Computed values

wurtzite indium nitride, under biaxial strain of -0.75% in the (0001) plane by PET-OMat-S+D3(BJ) (machine-learned potential) → average volume per atom 15.6 Å^3/atom [measured: unstrained InN (P63mc): volume = 15.39 Å³/atom (diffraction)]
AuPt (P-6m2), +0.5% uniaxial strain parallel to [0001] by EAM (force field) → average volume per atom 16.1 Å^3/atom
Ni3PtGeSi3 (Pm), pressure: 9 GPa by GGA-PBE → average volume per atom 12.8 Å^3/atom
Ta6CN2 (C2/m), under biaxial strain of -1.2% in the (001) plane by r²SCAN → average volume per atom 13.4 Å^3/atom
CuPt-ordered InAlP2 (R3m), -1.2% biaxial strain in the (0001) plane by PET-MAD-S 1.6 (machine-learned potential) → average volume per atom 22.6 Å^3/atom
SnSi9 (R3m) by PET-MAD-S 1.6 (machine-learned potential) → average volume per atom 21.5 Å^3/atom
Cu3InO2 (R-3m), under biaxial strain of +3.6% in the (0001) plane by r²SCAN → average volume per atom 16.1 Å^3/atom
Zn5S4Se (R3m) by GGA-PBE → average volume per atom 20.8 Å^3/atom
rock-salt titanium carbide by LAK → average volume per atom 10.3 Å^3/atom [measured: volume = 10.13 Å³/atom (diffraction)]
wurtzite gallium arsenide (P63mc) by SevenNet-l3i5 (machine-learned potential) → average volume per atom 23.8 Å^3/atom [measured: GaAs (F-43m): volume = 22.59 Å³/atom (diffraction)]
V2SnPtSe8 (P3m1), under biaxial strain of -2% in the (0001) plane by rev-vdW-DF2 → average volume per atom 21.7 Å^3/atom
B1 rubidium iodide, pressure: 1 GPa by MACE-MPA-0+D3(BJ) (machine-learned potential) → average volume per atom 44.9 Å^3/atom [measured: RbI (Fm-3m) at ambient pressure: volume = 49.21 Å³/atom (diffraction)]
AlTaO4 (R-3m) by PET-OMat-S+D3(BJ) (machine-learned potential) → average volume per atom 9.5 Å^3/atom [measured: AlTaO4 (C2/m): volume = 11.73 Å³/atom (diffraction)]
SrHfNi2Sb4 (P4mm), at 2 GPa by MACE-MPA-0 (machine-learned potential) → average volume per atom 22.3 Å^3/atom
Zr2CTl MAX phase by r²SCAN → average volume per atom 18.5 Å^3/atom
Sc3C2F (P-3m1), ordered P-3m1 structure with 33% unlike-atom pairs by SevenNet-l3i5 (machine-learned potential) → average volume per atom 13.4 Å^3/atom
Be2SnSiN4 (I-4) by AM05 → average volume per atom 9.6 Å^3/atom
Ni5Ga3 (Cmmm), +3% uniaxial strain along [100] by PET-OMat-S (machine-learned potential) → average volume per atom 12.0 Å^3/atom [measured: unstrained Ni5Ga3 (Cmmm): volume = 11.92 Å³/atom (diffraction)]
GaSc2YN4 (P4/mmm), under biaxial strain of +0.75% in the (001) plane by PET-MAD-S 1.6 (machine-learned potential) → average volume per atom 12.1 Å^3/atom
Al3BSb4 (Cm) by PET-OMat-S (machine-learned potential) → average volume per atom 27.1 Å^3/atom
wurtzite magnesium telluride, under biaxial strain of -2% in the (11-20) plane by PET-MAD-S 1.6 (machine-learned potential) → average volume per atom 33.2 Å^3/atom [measured: unstrained MgTe (P63mc): volume = 32.42 Å³/atom (diffraction)]
BP (P-6m2) by GGA-PBEsol → average volume per atom 10.2 Å^3/atom [measured: BP (F-43m): volume = 11.77 Å³/atom (diffraction)]
VAlO3 (R3c), spins alternating (0001) planes by PBE+U → average volume per atom 9.7 Å^3/atom
LuYO3 (P3m1) by GGA-PBEsol → average volume per atom 12.7 Å^3/atom